With r2SCAN, we obtain for Ca2 Li2 Mg2 Sn2 Te7 [R3̄m, No. 166] a density of 4.86 g/cm³, an energy above competing phases of 51 meV/atom and a cohesive energy of 3.27 eV/atom.
With HSE06, we obtain for H4TeO5 [C2/c] a computed least direct gap of 4.51 eV and a density of 3.62 g/cm³.
Calculations on RbTlF₄ (rubidium thallium fluoride) [Pbcm, No. 57] with r2SCAN yield a density of 5.58 g/cm³, an energy above competing phases of -2 meV/atom and a cohesive energy of 3.46 eV/atom. In experiments on RbTlF4 (Pca21), the density is 5.77 g/cm³ (measured density).
With r2SCAN, we obtain for Th₃Ir₄Si₄ (thorium iridium silicide) [Immm, No. 71] a shear modulus of 68 GPa and a Young's modulus of 182 GPa.
With r2SCAN+U, we obtain for NiGa₂O₄ (nickel gallium oxide) [P4₁22, No. 91] a formation energy of -1.95 eV per atom.
Calculations on Al4 Br1 Cu4 P1 Se6 [F4̄3m, No. 216] with PBEsol, with faces that a learned potential relaxed and DFT didn't yield a formation energy of a 5 nm particle, from slabs that a learned potential relaxed and DFT didn't of -0.433 eV per atom.
Calculations on intermetallic SrAu₂Zn₉ [I4₁/amd, No. 141] with r2SCAN yield a volume of 16.7 Å³ per atom.
With r2SCAN, we obtain for Hf6 O11 S1 [P2₁/c, No. 14] a computed band gap of 2.77 eV.
Calculations on the (101̄4) surface plane of intermetallic Y₆Ni₂₃ [R3m, No. 160] with r2SCAN yield a surface energy of 1.93 J/m².
With r2SCAN, we obtain for the (301̄) surface plane of Pd₅Sb₃ (palladium antimonide) [C2/c, No. 15] a surface energy of 0.64 J/m².
Calculations on B1 O3 Y1 [R3̄c, No. 167] with PBEsol yield a volume of 11.7 Å³ per atom. In experiments on B1 O3 Y1 (Cmcm), the volume is 10.89 Å³/atom (diffraction).
With r2SCAN, we obtain for Ti₈O₁₅ (titanium oxide) [C2/m, No. 12] a formation energy of -3.20 eV per atom. As measured, Ti8O15 (P-1) has a formation enthalpy of -7105 kJ/mol, or -3.2017 eV/atom (298 K).
With HSE06, we obtain for Br6 Ge1 Zn1 [C2/c, No. 15] a computed least direct gap of 4.30 eV and a computed band gap with spin-orbit coupling of 4.15 eV.
Calculations on Lu3NiRh2 [P4/mmm] with r2SCAN yield a bulk modulus of 123 GPa.
With r2SCAN, we obtain for Zr₂₄Sn₇RuO₆₄ (zirconium tin ruthenium oxide) [P4̄3m, No. 215] a density of 6.40 g/cm³, an energy above competing phases of 59 meV/atom and a cohesive energy of 6.79 eV/atom.
Calculations on Sr2CrWO6 [C2/m] with HSE06 (remark: the magnetic order is undecided) yield a largest atomic moment of 2.34 μB, a magnetisation of 0.19 T and a lead of parallel spins over the best other order of 104 meV per magnetic atom.
With r2SCAN, we obtain for the (21̄1̄4) surface plane of Ba21 F12 O1 S8 Se6 [P31m, No. 157] an adsorption energy of whole H2 in r2SCAN of -0.09 eV.
With r2SCAN, we obtain for interstitial He in Zr4Ta4N11 [P-1] a change of the cell's net moment with one He atom added of 0.00 μB.
Calculations on intermetallic NiAu₇In [P312, No. 149] with r2SCAN yield a volume of 17.1 Å³ per atom.
With HSE06, we obtain for CCTO (CaCu₃Ti₄O₁₂) a computed least direct gap of 3.32 eV. In the lab, it shows a smallest direct gap of 2.2 eV (powder, optical absorption at room temperature).
With r2SCAN, we obtain for VWSb (vanadium tungsten antimonide) [P4/nmm, No. 129] a volume of 19.0 Å³ per atom.
With r2SCAN, we obtain for a neutral missing oxygen atom (V(O)) in LaMn₃Ti₄O₁₂ (lanthanum manganese titanium oxide) [Im3̄, No. 204] (O-rich) a formation energy of 5.83 eV.
With r2SCAN, we obtain for intermetallic TaPt₃ [Pm3̄m, No. 221] a magnetic moment of 0.00 μB per atom.
Calculations on BeNiF₆ (beryllium nickel fluoride) [P2₁/c, No. 14] with r2SCAN+rVV10 yield a shear modulus of 31 GPa and a Young's modulus of 71 GPa.